With LDA, we obtain for Sn₂S₂SeTe (space group P3m1) (under biaxial strain of +1% in the (0001) plane) a DOS near E_F (about ±0.2 eV) of 0.249 states/eV per atom, a strain energy E_s of 1.559 meV/atom and a mean in-plane stress σ_∥ (positive = tensile) of 1.025 GPa.

With PBEsol, we obtain for InGa4As2Sb3 (space group R3m) (on the lattice of InGa4P2Sb3) (remark: doubtful) a DOS near E_F (about ±0.2 eV) of 0.023 states/eV per atom.

Calculations on PtGe₃Se₂Te₂ (space group C2/m) with PBEsol yield a DOS near E_F (about ±0.2 eV) of 0.435 states/eV per atom.

With SCAN, we obtain for Hf₂ZrCN (space group R3m) (under biaxial strain of -0.5% in the (0001) plane) a DOS near E_F (about ±0.2 eV) of 0.691 states/eV per atom, a strain energy E_s of 0.909 meV/atom and a mean in-plane stress σ_∥ (positive = tensile) of -2.022 GPa.

With PBE, we obtain for B2 cobalt monosilicide a DOS near E_F (about ±0.2 eV) of 0.814 states/eV per atom, an electron spin polarization in an energy window around E_F of -57.54 % and a maximum site-projected spin moment of 0.619 Bohr magnetons.

In the lab, FeB (Pnma) shows an ordered moment of 1.1 μB (for Fe, 4 K, magnetisation). With vdW-DF-cx, we obtain for iron monoboride (FeB) (space group Pnma) a DOS near E_F (about ±0.2 eV) of 0.784 states/eV per atom, an electron spin polarization in an energy window around E_F of -76.33 % and a maximum site-projected spin moment of 1.131 Bohr magnetons.

With PBE, we obtain for Sn₄O₅ (space group I4/m) a DOS near E_F (about ±0.2 eV) of 0.424 states/eV per atom.

Calculations on a sheet of WReS4 with r²SCAN yield a DOS near E_F (about ±0.2 eV) of 0.507 states/eV per atom.